## monazite LaO4P
HSE06+D3 results
polycrystalline shear modulus G: 57.4 GPa
Young's modulus (isotropic average): 149 GPa
Poisson coefficient ν in the isotropic approximation: 0.296
C11: 265 GPa
C12: 74.6 GPa
C13: 71.6 GPa
measured: shear modulus = 58 GPa (polycrystal), Young's modulus = 140 GPa (monazite), Poisson's ratio = 0.28 (monazite)

## spinel CdCr2Se4
PBE+U results
polycrystalline shear modulus G: 24.1 GPa
Young's modulus (isotropic average): 63.8 GPa
Poisson coefficient ν in the isotropic approximation: 0.325
C11: 82.6 GPa
C12: 49.9 GPa
C13: 49.9 GPa

## BN (F-43m)
DFT (PBE) results
polycrystalline shear modulus G: 381 GPa
Young's modulus (isotropic average): 852 GPa
Poisson coefficient ν in the isotropic approximation: 0.118
C11: 779 GPa
C12: 169 GPa
C13: 169 GPa
measured: shear modulus = 399 GPa (zincblende, single crystal, Brillouin scattering), Young's modulus = 900 GPa (cubic, polycrystal, sintered), Poisson's ratio = 0.12 (cubic, polycrystal, 298 K), C11 = 820 GPa (cubic, 298 K), C12 = 190 GPa

## α-Sc
DFT-LDA results
polycrystalline shear modulus G: 36.8 GPa
Young's modulus (isotropic average): 92.2 GPa
Poisson coefficient ν in the isotropic approximation: 0.252
C11: 114 GPa
C12: 40.6 GPa
C13: 33.6 GPa
measured: shear modulus = 29.4 GPa (α, hcp, 300 K), Young's modulus = 74.4 GPa (α, 300 K), Poisson's ratio = 0.279 (polycrystal, 295 K), C11 = 99.3 GPa (295 K, measured values compiled by Hearmon), C12 = 45.7 GPa (α, close-packed hexagonal, single crystal, 300 K), C13 = 29.4 GPa (single crystal)

## face-centered cubic Ag
MS2 results
polycrystalline shear modulus G: 36.0 GPa
Young's modulus (isotropic average): 98.1 GPa
Poisson coefficient ν in the isotropic approximation: 0.362
C11: 144 GPa
C12: 106 GPa
C13: 106 GPa
measured: shear modulus = 28 GPa (single crystal), Young's modulus = 75 GPa (annealed), Poisson's ratio = 0.37 (fcc, annealed), C11 = 122 GPa (cubic, 298 K), C12 = 92 GPa (cubic, single crystal, 298 K, adiabatic)

## C54 Si2Ti (Fddd)
PBE+D3 results
polycrystalline shear modulus G: 125 GPa
Young's modulus (isotropic average): 296 GPa
Poisson coefficient ν in the isotropic approximation: 0.186
C11: 350 GPa
C12: 29.5 GPa
C13: 87.9 GPa
measured: shear modulus = 115 GPa, Young's modulus = 255.6 GPa (orthorhombic), Poisson's ratio = 0.188 (single crystal, Hill average of Nakamura's measured elastic constants)

## δ-NNb
AM05 results
polycrystalline shear modulus G: 143 GPa
Young's modulus (isotropic average): 376 GPa
Poisson coefficient ν in the isotropic approximation: 0.314
C11: 748 GPa
C12: 132 GPa
C13: 132 GPa
measured: shear modulus = 165 GPa (Voigt average of elastic constants measured by neutron scattering), Young's modulus = 400 GPa (sound velocity), Poisson's ratio = 0.26 (sound velocity), C11 = 608 GPa (295 K, neutron scattering), C12 = 134 GPa (295 K, neutron scattering)

## CSnZr2 MAX phase
HSEsol results
polycrystalline shear modulus G: 93.9 GPa
Young's modulus (isotropic average): 232 GPa
Poisson coefficient ν in the isotropic approximation: 0.235
C11: 260 GPa
C12: 71.1 GPa
C13: 99.6 GPa
measured: Young's modulus = 178 GPa

## NaVSi2O6 (C2/c)
LAK results
polycrystalline shear modulus G: 77.2 GPa
Young's modulus (isotropic average): 193 GPa
Poisson coefficient ν in the isotropic approximation: 0.251
C11: 231 GPa
C12: 95.0 GPa
C13: 56.8 GPa

## zinc-blende AlAs (F-43m)
AM05 results
polycrystalline shear modulus G: 40.4 GPa
Young's modulus (isotropic average): 102 GPa
Poisson coefficient ν in the isotropic approximation: 0.260
C11: 107 GPa
C12: 52.3 GPa
C13: 52.3 GPa
measured: shear modulus = 42.4 GPa, Young's modulus = 116 GPa, Poisson's ratio = 0.3 (zincblende), C11 = 120.2 GPa, C12 = 57.2 GPa (zinc blende, 300 K)

## cubic Cl3MnTl
HSEsol results
polycrystalline shear modulus G: 19.4 GPa
Young's modulus (isotropic average): 50.1 GPa
Poisson coefficient ν in the isotropic approximation: 0.293
C11: 71.3 GPa
C12: 24.7 GPa
C13: 24.7 GPa

## AlB2-type VB2 (P6/mmm)
BLYP results
polycrystalline shear modulus G: 213 GPa
Young's modulus (isotropic average): 501 GPa
Poisson coefficient ν in the isotropic approximation: 0.179
C11: 632 GPa
C12: 114 GPa
C13: 113 GPa
measured: Young's modulus = 510 GPa

## face-centered cubic Pb
revPBE results
polycrystalline shear modulus G: 10.5 GPa
Young's modulus (isotropic average): 28.7 GPa
Poisson coefficient ν in the isotropic approximation: 0.368
C11: 43.9 GPa
C12: 32.4 GPa
C13: 32.4 GPa
measured: shear modulus = 5.5 GPa (typical value), Young's modulus = 16 GPa (fcc, 298 K), Poisson's ratio = 0.44 (cast), C11 = 49.5 GPa (single crystal), C12 = 39 GPa (fcc)

## spinel Co3O4
B3LYP results
polycrystalline shear modulus G: 98.7 GPa
Young's modulus (isotropic average): 257 GPa
Poisson coefficient ν in the isotropic approximation: 0.302
C11: 314 GPa
C12: 168 GPa
C13: 168 GPa
measured: shear modulus = 83.7 GPa (polycrystal, 295 K, resonant ultrasound spectroscopy), Young's modulus = 219 GPa (polycrystal, 295 K, resonant ultrasound spectroscopy), Poisson's ratio = 0.308 (polycrystal, 295 K, resonant ultrasound spectroscopy)

## rock-salt ClNa
r2SCAN0 results
polycrystalline shear modulus G: 17.2 GPa
Young's modulus (isotropic average): 42.8 GPa
Poisson coefficient ν in the isotropic approximation: 0.241
C11: 59.1 GPa
C12: 11.7 GPa
C13: 11.7 GPa
measured: shear modulus = 14.8 GPa (treated as isotropic solid), Young's modulus = 38.3 GPa (halite), Poisson's ratio = 0.256 (rock salt, 300 K, Hill average from single-crystal constants, ultrasonic pulse), C11 = 48.5 GPa (rocksalt), C12 = 12.7 GPa (single crystal, 298 K, adiabatic)

## cubic F2Sr
HSE06+D3 results
polycrystalline shear modulus G: 35.9 GPa
Young's modulus (isotropic average): 92.8 GPa
Poisson coefficient ν in the isotropic approximation: 0.293
C11: 129 GPa
C12: 47.4 GPa
C13: 47.4 GPa
measured: shear modulus = 34.95 GPa (fluorite, 298 K, Hill average of single-crystal constants, ultrasonic pulse), Young's modulus = 90 GPa (cubic, polycrystal, 293 K), Poisson's ratio = 0.288 (260 K, Hill average of single-crystal elastic constants), C11 = 125 GPa (single crystal, 298 K, adiabatic), C12 = 43.1 GPa (CaF2 type, single crystal, 298 K)

## Ni3Si (Pm-3m)
RPBE results
polycrystalline shear modulus G: 97.9 GPa
Young's modulus (isotropic average): 252 GPa
Poisson coefficient ν in the isotropic approximation: 0.288
C11: 291 GPa
C12: 153 GPa
C13: 153 GPa
measured: Young's modulus = 139.3 GPa

## hP12-B2W
revTPSS results
polycrystalline shear modulus G: 240 GPa
Young's modulus (isotropic average): 584 GPa
Poisson coefficient ν in the isotropic approximation: 0.215
C11: 623 GPa
C12: 156 GPa
C13: 202 GPa

## CsCl-type TlBr (Pm-3m)
HSE06+D3 results
polycrystalline shear modulus G: 11.7 GPa
Young's modulus (isotropic average): 30.5 GPa
Poisson coefficient ν in the isotropic approximation: 0.299
C11: 42.6 GPa
C12: 16.5 GPa
C13: 16.5 GPa
measured: shear modulus = 8.8 GPa, Young's modulus = 23 GPa, Poisson's ratio = 0.33, C11 = 37.8 GPa (cubic, single crystal, 293 K), C12 = 14.8 GPa (cubic, single crystal, 298 K)

## NdScO3 (Pnma)
revPBE+D3 results
polycrystalline shear modulus G: 83.5 GPa
Young's modulus (isotropic average): 214 GPa
Poisson coefficient ν in the isotropic approximation: 0.281
C11: 273 GPa
C12: 107 GPa
C13: 123 GPa

## Ni31Si12 (P321)
AM05 results
polycrystalline shear modulus G: 76.9 GPa
Young's modulus (isotropic average): 207 GPa
Poisson coefficient ν in the isotropic approximation: 0.347
C11: 345 GPa
C12: 183 GPa
C13: 160 GPa
measured: Ni31Si12 (P321): Young's modulus = 177 GPa (average in polycrystalline thin film)

## half-Heusler NiSnTi (F-43m)
HSE06 hybrid DFT results
polycrystalline shear modulus G: 77.0 GPa
Young's modulus (isotropic average): 195 GPa
Poisson coefficient ν in the isotropic approximation: 0.269
C11: 248 GPa
C12: 88.0 GPa
C13: 88.0 GPa
measured: shear modulus = 67.5 GPa (half-Heusler, isotropic polycrystal, printed as c44, RUS), Young's modulus = 171.6 GPa (half-Heusler, polycrystal, hot-pressed, RUS), Poisson's ratio = 0.271 (half-Heusler, polycrystal, RUS)

## diaspore (AlHO2) (Pnma)
DFT (PBEsol) results
polycrystalline shear modulus G: 120 GPa
Young's modulus (isotropic average): 288 GPa
Poisson coefficient ν in the isotropic approximation: 0.201
C11: 343 GPa
C12: 92.9 GPa
C13: 83.3 GPa
measured: shear modulus = 117.2 GPa (by Brillouin spectroscopy, on a single crystal)

## fluorite-type AuGa2
revTPSS results
polycrystalline shear modulus G: 16.9 GPa
Young's modulus (isotropic average): 47.8 GPa
Poisson coefficient ν in the isotropic approximation: 0.411
C11: 103 GPa
C12: 82.8 GPa
C13: 82.8 GPa

## η-carbide-type Ni2OTi4
r2SCAN meta-GGA results
polycrystalline shear modulus G: 99.7 GPa
Young's modulus (isotropic average): 250 GPa
Poisson coefficient ν in the isotropic approximation: 0.255
C11: 300 GPa
C12: 106 GPa
C13: 106 GPa
measured: Ni2OTi4 (phase not stated): Young's modulus = 261.9 GPa (reaction phase in brazed joint, nanoindentation)

## fcc Cu
r2SCAN+D3 results
polycrystalline shear modulus G: 62.9 GPa
Young's modulus (isotropic average): 169 GPa
Poisson coefficient ν in the isotropic approximation: 0.341
C11: 217 GPa
C12: 156 GPa
C13: 156 GPa
measured: shear modulus = 46 GPa (298 K, annealed), Young's modulus = 125 GPa (annealed), Poisson's ratio = 0.34 (isotropic), C11 = 170 GPa (fcc, single crystal, 298 K), C12 = 123 GPa (fcc, single crystal, 298 K)

## LaPdBi (F-43m)
revPBE results
polycrystalline shear modulus G: 30.3 GPa
Young's modulus (isotropic average): 78.7 GPa
Poisson coefficient ν in the isotropic approximation: 0.299
C11: 114 GPa
C12: 41.0 GPa
C13: 41.0 GPa
measured: Young's modulus = 83 GPa (half-Heusler, polycrystal, spark plasma sintered, PEM)

## H-phase AlNTi2
BLYP results
polycrystalline shear modulus G: 105 GPa
Young's modulus (isotropic average): 252 GPa
Poisson coefficient ν in the isotropic approximation: 0.202
C11: 277 GPa
C12: 61.1 GPa
C13: 83.7 GPa
measured: shear modulus = 112 GPa (ultrasonic pulse echo), Young's modulus = 235 GPa (ceramic, approximate; hot pressed at 1300 C, about 96% AlNTi2 with minor Ti3Al, TiN, Ti3AlN, ultrasonic), Poisson's ratio = 0.18 (MAX phase, hexagonal)

## BaMn2P2 (I4/mmm)
rVV10 results
polycrystalline shear modulus G: 46.6 GPa
Young's modulus (isotropic average): 119 GPa
Poisson coefficient ν in the isotropic approximation: 0.271
C11: 143 GPa
C12: 69.5 GPa
C13: 60.1 GPa

## spinel Cr2S4Zn (Fd-3m)
DFT-LDA results
polycrystalline shear modulus G: 38.0 GPa
Young's modulus (isotropic average): 102 GPa
Poisson coefficient ν in the isotropic approximation: 0.335
C11: 153 GPa
C12: 78.0 GPa
C13: 78.0 GPa

## orthorhombic perovskite NaO3Os
revPBE+D3 results
polycrystalline shear modulus G: 92.5 GPa
Young's modulus (isotropic average): 232 GPa
Poisson coefficient ν in the isotropic approximation: 0.251
C11: 276 GPa
C12: 67.3 GPa
C13: 140 GPa

## 2H-MoSe2 (P63/mmc)
HSE06+D3 results
polycrystalline shear modulus G: 53.7 GPa
Young's modulus (isotropic average): 128 GPa
Poisson coefficient ν in the isotropic approximation: 0.190
C11: 220 GPa
C12: 47.7 GPa
C13: 16.5 GPa
measured: C11 = 191 GPa (single crystal, micro-Brillouin light scattering), C12 = 49 GPa (single crystal, micro-Brillouin light scattering)